Simulation summary

GW (G₀W₀@r2SCAN) predicts that tin monosulfide (Pmn2$_1$) has a calculated VBM–CBM gap of 1.44 eV. In the lab, SnS (Pnma) shows a band gap of 1.09 eV. r2SCAN meta-GGA gives Cl6 Cr1 Ti1 Tl2 (C2/m) a density ρ of 4.56 g/cm3 and a cohesion energy of 3.45 eV atom⁻¹. r2SCAN meta-GGA gives VSeS (P21/m) an average volume per atom of 19.7 Å^3/atom. DFT (PBE) gives VReRuGe (P4/nmm) a net spin moment of 0.00 Bohr magnetons per atom. r2SCAN meta-GGA predicts that Co1 O5 Sr4 (P2$_1$/m) has a net spin moment of 0.00 Bohr magnetons per atom. r2SCAN meta-GGA predicts that Lu1 O3 Pr1 (Cmcm) has an average volume per atom of 14.1 Å^3/atom. r2SCAN+U gives dibarium ferrite (Pmma) a density ρ of 5.83 g/cm3. r2SCAN+U gives Mg4 Mn1 O5 (R-3m) an enthalpy of formation of -2.82 eV atom⁻¹. DFT (PBE) predicts that Bi2 Cl1 O4 Sm1 (P4/mmm) has an average volume per atom of 17.8 Å^3/atom. Experimentally, it has a volume of 16.90 Å³/atom (diffraction). HSEsol gives Br6 Cs2 Cu1 In1 (P4/mmm) a calculated VBM–CBM gap of 0.10 eV. r2SCAN+U+rVV10 gives Cl9 Fe2 Rb3 (P6$_3$mc) a net spin moment of 0.00 Bohr magnetons per atom. r2SCANh predicts that CuCoO(PO4) (C2/c) has an enthalpy of formation of -1.68 eV atom⁻¹. r2SCAN meta-GGA gives CoSi (Pnma) an average volume per atom of 11.5 Å^3/atom. DFT (PBE) predicts that F2 O1 Rb1 Sc1 (I4/mmm) has an average volume per atom of 15.3 Å^3/atom. r2SCANh gives thallium chloride (Fm-3m) an average volume per atom of 33.5 Å^3/atom. Experimentally, TlCl (Pm-3m) has a volume of 29.68 Å³/atom (diffraction). r2SCAN+rVV10 predicts that tantalum ditelluride (P2$_1$/m) has a net spin moment of 0.00 Bohr magnetons per atom. DFT (PBE) predicts that Ba1 Ge1 O1 S2 (P2$_1$2$_1$2$_1$) has a calculated smallest direct gap of 3.16 eV. r2SCAN meta-GGA gives NiFe2SnS6 (P-3m1) a density ρ of 3.86 g/cm3, a decomposition energy ΔE$_d$ (compound minus competing phases) of 28 meV/atom and a cohesion energy of 3.99 eV atom⁻¹. HSE06 hybrid DFT gives trigonal rubidium hexafluorogermanate an average volume per atom of 16.4 Å^3/atom. When Rb2GeF6 (P-3m1) is measured, the volume is 15.61 Å³/atom (diffraction). r2SCAN meta-GGA predicts that Ir2 Si2 U1 (I4/mmm) has a shear elastic modulus of 119.3 GPa and an elastic modulus of 295 GPa. r2SCAN meta-GGA predicts that Ag1 Cs1 F6 Fe1 (C2/c) has a density ρ of 4.43 g/cm3, a decomposition energy ΔE$_d$ (compound minus competing phases) of -1 meV/atom and a cohesion energy of 3.83 eV atom⁻¹. r2SCAN+U gives spinel manganese ferrite (Fd-3m) a calculated VBM–CBM gap of 1.03 eV. As measured, MnFe2O4 (Fd-3m) has a band gap of 1.5 eV (nanostructure, 6 nm, diffuse reflectance). r2SCAN+rVV10 predicts that thallium antimony telluride (P-3m1) has an average volume per atom of 33.8 Å^3/atom. Experimentally, TlSbTe2 (R-3m) has a volume of 32.93 Å³/atom (diffraction). DFT (PBE) predicts that Cl1 Na4 Nb1 O4 (P-1) has an enthalpy of formation of -2.09 eV atom⁻¹.